According to MACE-MPA-0 (machine-learned potential), orthorhombic ordered Cs0.5Rb0.5AlBr0.5Cl2.5 [Imm2, #44] (remark: doubtful: it relaxed to a cell whose proportions differ from the given one's by over 8%) has a mean atomic volume of 34.3 Å³ per atom.
At the PBEsol level, SiSn [Pmma] (-0.8% biaxial strain in the (001) plane) shows a distance from Si to its farthest first-shell neighbor of 2.581 Å and a (001) out-of-plane strain of 0.699 %.
According to SevenNet-0 (machine-learned potential), orthorhombic ordered W0.25Mo0.75C [Pmm2, #25] (+0.8% equibiaxial strain in (001)) has a mean atomic volume of 10.6 Å³ per atom.
According to HSE03, orthorhombic ordered Ga0.5Al0.5P0.5As0.5 [Pmm2, #25] (+1% equibiaxial strain in (001)) has a calculated minimum vertical band gap of 1.920 eV.
According to WC, B2 PtAl [Pm-3m, #221] has an electronic density of states near the Fermi level (within about 0.2 eV) of 0.332 states/eV per atom and a mean Fermi velocity ⟨vF⟩ of 10.10 10⁵ m/s.
At the EAM (force field) level, Co2CuAl [P4/mmm] (remark: without LO-TO splitting) shows a highest-frequency Γ mode without LO–TO splitting of 307 cm⁻¹.
According to PBE+D3(BJ), trigonal ordered In0.75Ga0.25Se0.625S0.375 [P3m1, #156] ([1-100] axis strained uniaxially by +1.5%) has a mean ε_trans of -0.401 %.
According to PBEsol, rhombohedral ordered Sn0.1Si0.4Ge0.5 [R3m, #160] (-1% equibiaxial strain in (0001)) has a (0001) out-of-plane strain of 0.481 %.
At the PBEsol level, monoclinic ordered Mg0.5Cd0.25Hg0.25Te [Cm, #8] shows a mean atomic volume of 33.7 Å³ per atom.
According to LDA, Al2SeS [P-6m2] has an E_f of -0.81 eV per atom.
According to PW91, ZnGeO2 [P4/nmm] (remark: doubtful: it includes the strain energy of another functional's geometry) has an E_f of -1.12 eV per atom.
According to MACE-MPA-0 (machine-learned potential), hexagonal TiS2 [P63/mmc, #194] (at p = 4 GPa) (remark: doubtful) has a H − H(P42/nmc) of -109.8 meV/atom.
At the PBEsol level, orthorhombic Pb2ZrSnO6 [Amm2, #38] (-3% equibiaxial strain in (100)) (remark: doubtful) shows an electron effective mass m* of 0.33 m_e.
At the r2SCAN level, ZrVS4 [P-3m1] (+1% biaxial strain in the (0001) plane) shows a maximum local spin moment of 1.194 μ_B.
At the revTPSS level, orthorhombic BiVN2F2 [Cmmm, #65] (under +4.5% shear between [001] and [100]) shows a net magnetic moment μ of 0.20 Bohr magnetons per atom.
At the PBEsol level, tetragonal ScGeSe2I [I-4m2, #119] (-0.8% equibiaxial strain in (001)) shows a calculated electronic band gap of 0.84 eV.
According to SevenNet-0+D3(BJ) (machine-learned potential), HfS3 [P21/m] has a mean atomic volume of 19.5 Å³ per atom.
According to PBEsol, Cd4SnSiO8 [I-4] (+0.75% uniaxial strain along [001]) has a calculated minimum vertical band gap of 0.961 eV.
At the PBEsol level, orthorhombic ordered Mg0.25Zn0.75O [Pmm2, #25] (-3% equibiaxial strain in (001)) shows a mean atomic volume of 11.6 Å³ per atom.
At the r2SCAN level, calcite-type SrCO3 [R-3c, #167] shows an electron effective mass m* of 0.69 m_e.
In the lab, InP (F-43m) shows a shear modulus of 34.3 GPa (isotropic average of measured elastic constants), a Young's modulus of 95 GPa (polycrystal), a C11 of 102.2 GPa (zinc-blende, single crystal, 298 K, average of three measurements, ultrasound velocity), a C12 of 56.1 GPa (zincblende, 300 K) and a C44 of 46 GPa (single crystal, 298 K). According to PBE+D3(BJ), ZB InP has a VRH shear modulus G of 31.79 GPa, a Young's modulus (Voigt–Reuss–Hill average) of 82.24 GPa, a C11 of 93.41 GPa, a C12 of 52.93 GPa and a C44 of 43.02 GPa.
At the r²SCAN+rVV10 level, cubic RuSi [P213, #198] (same cell size and shape as CoSi) shows a calculated electronic band gap of 0.27 eV.
At the PET-MAD-S 1.6 (machine-learned potential) level, Sn3STe2 [I4/mmm] shows a C44 of 8.97 GPa.
According to r²SCAN+rVV10, trigonal ordered MoSSe0.5Te0.5 [P3m1, #156] (+1% equibiaxial strain in (0001)) has a mean atomic volume of 20.8 Å³ per atom.
At the PET-MAD-S 1.6 (machine-learned potential) level, cubic Rb4Ca3CdCl12 [Im-3m, #229] ([001] axis strained uniaxially by -0.75%) shows a mean atomic volume of 30.1 Å³ per atom.
At the LDA level, an atomically thin sheet of PbPS3 shows a valence band maximum below the vacuum level of 6.23 eV.
According to HSEsol, In2GaPSb2 [P3m1] (on the lattice of In2GaAsSb2) has a calculated electronic band gap of 0.00 eV.
At the PBE level, tetragonal CaAl2ZrO6 [P4/mmm, #123] (remark: without LO-TO splitting) shows a highest-frequency Γ mode without LO–TO splitting of 796 cm⁻¹.
At the PBEsol level, monoclinic TaNbCN [Cm, #8] shows an E_f of -0.83 eV per atom.
At the r2SCAN level, orthorhombic OsSb2 [Pnnm, #58] ([100] axis strained uniaxially by +2%) shows an electron effective mass m* of 0.61 m_e.
At the LDA level, monoclinic ordered SnGe0.5Si1.5N4 [Pm, #6] (-1% equibiaxial strain in (010)) shows a harmonic mean of the directional hole effective masses of 1.972 m_e.
According to LDA, rhombohedral SrTiO3 [R3m, #160] (+0.75% equibiaxial strain in (11-20)) has a strain energy per atom of 1.261 meV/atom and an average of the two in-plane principal stresses (tension taken as positive) of 2.589 GPa.